Simulation summary

crystal & symmetry & case & method & remark & result & expt. \\
\hline
SiC & Pmm2 & (100) in-plane biaxial strain of +4.5% & GGA-PBEsol & - & volume 11.2 Å³/atom & unstrained SiC (51-layer polytype, R3m): volume = 10.34 Å³/atom (diffraction) \\
TiSi2GeO8 & P-1 & external pressure of 8 GPa & PET-OMAD-S (machine-learned potential) & - & volume 8.6 Å³/atom & - \\
GeSSe & - & sheet, on the lattice of PtSSe & GGA-PBE & - & calculated smallest direct gap 0.473 eV & - \\
MnZnS2 & P-3m1 & - & optB88-vdW & not the ground state; doubtful: so small a gap may close between the k-points & calculated band gap 0.07 eV & - \\